{"compound": "C6H4ClNO2", "space_group": "P1", "system": "P = 4 GPa", "experiment": "C6H4ClNO2 (P1): a = 3.678, b = 6.937, c = 7.037 Å (single crystal, 90 K, single-crystal X-ray diffraction, on the paper's own axes)", "method": "r2SCAN+D3(BJ)", "length of lattice vector a [Å]": 3.365, "b [Å]": 6.523, "cell length c [Å]": 6.669, "ρ_calc [g/cm3]": 2.037, "average nearest-neighbor distance [Å]": 1.206, "minimum first-shell coordination distance d_min of N [Å]": 1.325}
{"compound": "MoYN3", "space_group": "Ama2", "system": "(010)-plane biaxial strain: +1.5%", "method": "DFT-r2SCAN", "length of lattice vector a [Å]": 3.797, "b [Å]": 14.25, "cell length c [Å]": 5.487, "ρ_calc [g/cm3]": 5.076, "average nearest-neighbor distance [Å]": 1.949, "minimum first-shell coordination distance d_min of N [Å]": 1.780}
{"compound": "zinc blende SiGe", "system": "P = 4.5 GPa", "method": "DFT-r2SCAN", "length of lattice vector a [Å]": 5.456, "ρ_calc [g/cm3]": 4.119, "average nearest-neighbor distance [Å]": 2.363, "minimum first-shell coordination distance d_min of Ge [Å]": 2.363, "maximum first-shell bond length around germanium [Å]": 2.363, "relative volume change [%]": -4.660}
{"compound": "GaLa2MgN", "space_group": "P4/mmm", "method": "DFT-r2SCAN", "length of lattice vector a [Å]": 5.134, "cell length c [Å]": 4.321, "ρ_calc [g/cm3]": 5.627, "average nearest-neighbor distance [Å]": 2.562, "average distance from Ga to its 12 nearest neighbors [Å]": 3.447}